[r²SCAN] cubic BaF2: calculated smallest direct gap = 7.52 eV [lab value: smallest direct gap 11.0 eV (fluorite, single crystal, Γ15-Γ1 interband transition, above exciton peak, reflection spectra)]
[revPBE] hcp Gd (P63/mmc): rigidity modulus μ of the isotropic aggregate = 22.6 GPa, orientation-averaged Young's modulus = 54.9 GPa, ν_iso = 0.212, C11 = 63.7 GPa, C12 = 20.1 GPa, C13 = 12.9 GPa [lab value: shear modulus 22 GPa, Young's modulus 56.19 GPa, Poisson's ratio 0.259 (polycrystal, 295 K), C11 67.8 GPa (hexagonal, single crystal, 298 K), C12 24.99 GPa (hexagonal, single crystal, 298 K), C13 20.7 GPa (single crystal)]